Simulation summary

formula & space group & system & theory & remark & result & measured \\
\hline
Ge3Si3N8 & R-3m & S substituting for N (next to 3 Ge and 1 Si), 1 in 16 & GGA-PBE & - & cell parameter a 5.772 Å; length of lattice vector c 14.26 Å; average distance from the impurity site to the 4 nearest atoms 2.209 Å; per-atom volume change ΔV/V$_0$ 5.101 % & - \\
As$_2$CdPb$_2$(100) & Cmc2$_1$, #36 & d$_{slab}$ = 6.7 Å & GGA-PBEsol & doubtful: it includes the strain energy of another functional's geometry & surface formation energy 0.61 J/m² & - \\
rutile GeO$_2$(100) & P4$_2$/mnm, #136 & d$_{slab}$ = 8.9 Å & r²SCAN & - & valence band maximum below the vacuum level 8.86 eV & - \\
AlCV$_2$ MAX phase & - & substitutional P on the C site, substitution level 1/8 & PBE+rVV10L & - & density of states N(E) averaged over approximately E$_F$ ± 0.4 eV 0.612 states/eV per atom & - \\
HfS$_5$SeSn$_2$ & Cm, #8 & nanosheet, 1L & PBE+D3(BJ) & - & computed minimum direct band gap 1.018 eV & - \\
GeO$_{16}$Si$_6$Sn & C2, #5 & - & rigid-ion Morse (force field) & - & Hill shear modulus 26.57 GPa; E$_{Hill}$ 38.83 GPa; highest zone-center phonon frequency of the computed cell 1068 cm^-1; mixing enthalpy with respect to C2 GeSi$_3$O$_8$ and C2 SnSi$_3$O$_8$ 2.066 meV per atom & - \\
CoNi$_2$Si$_6$(100) & Immm, #71 & d$_{slab}$ = 3.8 Å & GGA-PBE & - & average nearest-neighbor distance 2.306 Å; distance between the top and bottom atomic planes of the slab 2.105 Å; shortest nearest-neighbor distance 2.298 Å & - \\
Cl$_8$Cs$_4$HgZn & Pm, #6 & - & vdW-DF-cx & doubtful: it includes the strain energy of another functional's geometry & formation enthalpy -1.71 eV/atom & - \\
Al$_2$As$_3$Ga & Cm, #8 & substitutional Cd on the Al site, substitution level 1/10 & r²SCAN & - & cell parameter a 6.983 Å; lattice parameter b 12.05 Å; length of lattice vector c 4.030 Å; average distance from the impurity site to the 4 nearest atoms 2.605 Å; per-atom volume change ΔV/V$_0$ 1.296 % & - \\
Al$_3$Cu & C2/m, #12 & substitutional Si on the Al site (next to 8 Al and 4 Cu), substitution level 1/27 & GGA-PBEsol & - & density of states N(E) averaged over approximately E$_F$ ± 0.4 eV 0.337 states/eV per atom & - \\
body-centered tetragonal In(001) & - & d$_{slab}$ = 6.9 Å & PBE+rVV10L & - & WF 4.11 eV & In (I4/mmm): work function = 4.12 eV \\
B20 MnSi & P213 & (001) surface, 8.9 Å film & LDA & doubtful: it includes the strain energy of another functional's geometry & surface formation energy 2.76 J/m² & - \\
BaZrO3 & I4/mcm & (100) surface, 11.9 Å film & GGA-PBE & - & valence band maximum below the vacuum level 5.86 eV & - \\
CdMgSe$_2$(11$\bar{2}$0) & P3m1, #156 & d$_{slab}$ = 6.4 Å & LDA & - & E$_{vac}$ − E$_{CBM}$ 3.93 eV & - \\
ORb(100) & Immm, #71 & d$_{slab}$ = 6.2 Å & HSE06@PBE & - & computed minimum direct band gap 2.255 eV & - \\
AlB$_2$N$_3$(010) & Cc, #9 & d$_{slab}$ = 4.0 Å & HSE06@PBE & - & valence band maximum below the vacuum level 6.76 eV & - \\
C$_3$NbTa$_2$(001) & Immm, #71 & d$_{slab}$ = 14.3 Å & GGA-PBE & - & WF 4.12 eV & - \\
Cs$_2$Se$_3$(100) & Cmc2$_1$, #36 & d$_{slab}$ = 8.1 Å & PBE0@PBE & - & computed band gap 2.70 eV & - \\
In$_{6}$AlGaN$_{8}$ & Cm, monoclinic & - & r²SCAN & - & mean atomic volume 14.3 A^3/atom & - \\
LiNaNb$_2$O$_6$ & R3, #146 & - & PBE0@PBE & - & computed largest spacing between adjacent energy levels near the Fermi level 5.831 eV; computed highest occupied to lowest unoccupied eigenvalue gap 5.831 eV & - \\
O$_2$Ti(010) & Pnma, #62 & d$_{slab}$ = 3.7 Å & GGA-PBE & - & E$_{vac}$ − E$_{CBM}$ 4.52 eV & O2Ti (phase not stated): electron affinity = 4.1 eV \\
AlGa$_5$N$_6$(10$\bar{1}$0) & P31m, #157 & d$_{slab}$ = 14.4 Å & PBE0@PBE & - & computed minimum direct band gap 3.899 eV & - \\
MgBi2O6 & P42/mnm & - & r²SCAN & - & cell parameter a 4.843 Å; length of lattice vector c 9.760 Å; crystal density 7.809 g/cc; average nearest-neighbor distance 2.087 Å; shortest nearest-neighbor distance 2.079 Å & a = 4.826, c = 9.719 Å (powder) \\
ZrTi2NbB8 & Cmmm & - & PET-OMat-S (machine-learned potential) & - & bulk modulus 246 GPa & - \\